First-principles data

GeAs4S8 in F-43m | HSE06 | calculated E$_{g}$^dir: 2.07 eV
Cs8PdI6 in I4/mmm | HSE06 | calculated E$_{g}$^dir: 1.43 eV | calculated band gap in the presence of spin-orbit coupling: 1.41 eV
O6 Sr4 Ti1 in No. 167 | HSE06 | calculated E$_{g}$^dir: 4.67 eV
S16 W9 in No. 63 | HSE06 | calculated E$_{g}$^dir: 1.50 eV
Ag1 Li2 Nd1 O1 S1 Te1 in No. 59 | HSE06 (remark: 4f levels left out) | calculated E$_{g}$^dir: 2.61 eV
Ce1 F1 Gd1 O3 in No. 67 | HSE06 | calculated E$_{g}$^dir: 3.10 eV
Br5 Ir1 Sn1 in No. 12 | HSE06 | calculated E$_{g}$^dir: 2.57 eV
PbHg6Al8Te20 in C2 | HSE06 | calculated E$_{g}$^dir: 1.46 eV
Na5WSbSe8 in P-4 | HSE06 | calculated E$_{g}$^dir: 2.22 eV
Ge2 Hf1 O6 in No. 162 | HSE06 | calculated E$_{g}$^dir: 6.02 eV
Ag2 S2 Sn1 Te2 Zn1 in No. 42 | HSE06 | calculated E$_{g}$^dir: 0.31 eV | calculated band gap in the presence of spin-orbit coupling: 0.23 eV
Ge2 N3 Na1 in No. 36 | HSE06 | calculated E$_{g}$^dir: 4.07 eV | calculated band gap in the presence of spin-orbit coupling: 3.95 eV
Ge2 S3 Sn1 in No. 11 | HSE06 | calculated E$_{g}$^dir: 1.07 eV | calculated band gap in the presence of spin-orbit coupling: 0.69 eV
Cu1 O9 V3 in No. 188 | HSE06 | calculated E$_{g}$^dir: 2.25 eV
Li3NbS4 in I41/amd | HSE06 | calculated E$_{g}$^dir: 2.10 eV | calculated band gap in the presence of spin-orbit coupling: 2.00 eV
NaSrSiTe3 in C2/m | HSE06 | calculated E$_{g}$^dir: 2.71 eV | calculated band gap in the presence of spin-orbit coupling: 2.54 eV
Cd1 Mg2 P2 in No. 122 | r2SCAN | calculated E$_{g}$^dir: 1.73 eV
Cu13 O7 in No. 12 | r2SCAN+U+rVV10 | calculated E$_{g}$^dir: 0.20 eV
Cs2 Nd1 Tb1 Te4 in No. 10 | HSE06 (remark: 4f levels left out) | calculated E$_{g}$^dir: 1.93 eV | calculated band gap in the presence of spin-orbit coupling: 1.63 eV
AgFeO$_{2}$ (silver iron oxide) in No. 33 | HSE06 | calculated E$_{g}$^dir: 2.44 eV | calculated band gap in the presence of spin-orbit coupling: 2.12 eV; vs measured: AgFeO2 (3-layer polytype, R-3m): optical gap = 1.82 eV (powder, diffuse reflectance)
Ag$_{8}$Cd$_{3}$InCmSn$_{3}$Te$_{12}$S$_{4}$ in No. 6 | HSE06 | calculated E$_{g}$^dir: 0.76 eV
Al4 Au1 Cu5 Ga2 O12 in No. 10 | HSEsol | calculated E$_{g}$^dir: 3.00 eV | crystallographic density D$_{x}$: 6.46 g cm⁻³ | ΔE vs. competing phases: 38 meV per atom
Mg2CdZnS4 in I-42m | HSE06 | calculated E$_{g}$^dir: 3.47 eV | calculated band gap in the presence of spin-orbit coupling: 3.45 eV
Ba1 Be1 O2 in No. 167 | HSEsol | calculated E$_{g}$^dir: 5.15 eV | calculated band gap in the presence of spin-orbit coupling: 5.13 eV | crystallographic density D$_{x}$: 5.02 g cm⁻³